First-principles data

We ran PET-OMat-S (machine-learned potential) on trigonal MnCdPI (P3m1, No. 156) and found that its lowest optical phonon frequency at Γ (imaginary shown as negative) is 30.36 cm-1.
We ran DFT (r2SCAN) on B2 PdAl (Pm-3m) and found that its mean atomic volume is 14.2 Å3/atom.
We ran DFT (PBEsol) on hexagonal ordered Cd0.5Zn0.5S (P6_3mc, No. 186) (-2% biaxial strain in the (10-10) plane) (remark: doubtful) and found that its direction-averaged optical dielectric constant is 6.216 and its mean long-wavelength refractive index is 2.493.
When tetragonal YInN2 (P4/mmm, No. 123) is calculated with DFT (LDA), the mean atomic volume is 13.3 Å3/atom.
We ran MACE-MPA-0 (machine-learned potential) on hexagonal MnAuP (P-62m, No. 189) and found that its lowest optical phonon frequency at Γ (imaginary shown as negative) is -55.80 cm-1.
When zinc-blende SnC (F-43m, No. 216) is calculated with MS2, the computed direct gap Eg,dir is 0.707 eV.
We ran PET-MAD-S 1.6 (machine-learned potential) on hexagonal BaZrTe3 (P6_3/mmc, No. 194) and found that its formation energy per atom is -1.43 eV/atom.
We ran DFT (PBE) on L10 NiAu (spins alternating (110) planes) and found that its theoretical density is 14.81 g/cm3 and its ⟨dNN⟩ is 2.651 angstrom.
When orthorhombic MgSO4 (Cmcm, No. 63) (-2.25% uniaxial strain along [010]) is calculated with SCAN, the me* is 0.49 mₑ.
When monoclinic TaWMo2Se8 (Cm, No. 8) is calculated with DFT (PBE) (remark: doubtful: it includes the strain energy of another functional's geometry), the formation energy per atom is -0.64 eV/atom.
When MgSiSb2 (I-42d) is calculated with DFT (PBE), the formation energy per atom is -0.04 eV/atom.
When orthorhombic LiBiTeO6 (Imma, No. 74) is calculated with DFT (PBEsol), the me* is 0.37 mₑ.
When Ag3CuCo2Sn2 (P-4m2) is calculated with PET-OMat-S (machine-learned potential), the lowest optical phonon frequency at Γ (imaginary shown as negative) is 31.79 cm-1.
When WMoO6 (Pm) (-1% biaxial strain in the (001) plane) is calculated with rev-vdW-DF2 (remark: doubtful), the hole effective mass mh* harmonically averaged over directions is 1.737 mₑ.
We ran DFT (PBE) on trigonal GaAlNSb (P3m1, No. 156) (on the lattice of InAlNSb) and found that its ⟨dNN⟩ is 2.190 angstrom and its average Ga-site bond length (3 nearest neighbors) is 2.326 angstrom.
When CdSSe4 (Pmn21) (-1.6% uniaxial strain along [100]) is calculated with r2SCAN+D3(BJ), the computed band gap is 0.85 eV.
When monoclinic ordered GaAs0.75P0.25 (Cm, No. 8) (-3% biaxial strain in the (001) plane, other dimensions held) is calculated with DFT (PBEsol), the me* is 0.15 mₑ. When GaAs0.75P0.25 (alloy, F-43m) is measured, the electron mass is 0.15 m_e (5.7e+18 carriers per cm³, 300 K, n-type, reflectivity and Faraday rotation).
We ran rigid-ion Morse (force field) on monoclinic ordered Ge0.75Si0.25O2 (P2/m, No. 10) and found that its mean atomic volume is 9.1 Å3/atom.
When trigonal ordered Ga0.5Al0.5N (P3m1, No. 156) is calculated with DFT (PBE), the hole effective mass mh* harmonically averaged over directions is 0.627 mₑ.
When hexagonal GeS (P6_3mc, No. 186) is calculated with PW91 (remark: doubtful: it includes the strain energy of another functional's geometry), the ΔE relative to the B1 phase is 123.3 meV atom⁻¹.
We ran DFT (PBE) on monoclinic CdHg2Te3 (C2, No. 5) (+1.5% uniaxial strain along [100]) and found that its E(ε) − E(0) is 0.537 meV atom⁻¹ and its σ_uniaxial (tensile > 0) is 0.342 GPa.
We ran DFT (PBEsol) on BaSb2 (Cmmm) and found that its mean atomic volume is 35.7 Å3/atom. Experimentally, BaSb2 (P21/m) has a volume of 34.73 Å³/atom (293 K, diffraction).
We ran DFT (PBEsol) on orthorhombic Ba2TiSnO6 (Pmm2, No. 25) and found that its mean atomic volume is 13.4 Å3/atom.
We ran DFT (r2SCAN) on RbBa2V3O10 (P4/mmm) and found that its net spin moment is 0.00 Bohr magnetons per atom.
When Co (Fm-3m) is calculated with DFT (PBEsol) (remark: doubtful), the c12 is 192.9 GPa, the νH is 0.293 and the longitudinal wave velocity of the polycrystalline aggregate is 6.424 km s⁻¹. Experiment gives Co (Fm-3m) a C12 of 160 GPa (298 K) and a Poisson's ratio of 0.337 (β (fcc), 298 K). Experiment gives Co (hcp, P63/mmc) a longitudinal speed of sound of 5798 m/s (polycrystal).
When rhombohedral CdSn3S2Se2 (R-3m, No. 166) (-1% biaxial strain in the (0001) plane) is calculated with DFT (LDA), the lattice parameter a is 4.006 angstrom, the c is 39.78 angstrom, the theoretical density is 6.222 g/cm3, the ⟨dNN⟩ is 2.823 angstrom, the minimum distance from Sn to its nearest neighbors is 2.841 angstrom and the longest Sn–neighbour distance in the first coordination sphere is 2.919 angstrom.
When orthorhombic K2Ag2GeSe4 (Fddd, No. 70) is calculated with DFT (r2SCAN) (remark: without LO-TO splitting), the highest phonon wavenumber at q = 0 (without LO–TO splitting) is 284 cm-1.
We ran DFT (PBE) on tetragonal Tl2Ba2CuO6 (+1.5% biaxial strain in the (100) plane) (remark: doubtful) and found that its relative change in the (100) interplanar spacing is -1.026 %.
We ran DFT (PBE) on tetragonal Al2Cu (I4/mmm, No. 139) and found that its computed band gap is 0.00 eV. Experimentally, Al2Cu (Al2Cu type, I4/mcm) has a band gap of 0 eV (a metal, no gap).
We ran hybrid DFT (HSE06) on rhombohedral InGaNSb (R3m, No. 160) and found that its computed band gap is 0.00 eV.
When hexagonal NaVSeS (P-6m2, No. 187) is calculated with PET-OMAD-S+D3(BJ) (machine-learned potential), the bulk elastic modulus is 80 GPa.
We ran PET-OMat-S (machine-learned potential) on Ga3AlAs4 (Amm2) and found that its lowest optical phonon frequency at Γ (imaginary shown as negative) is 56.59 cm-1.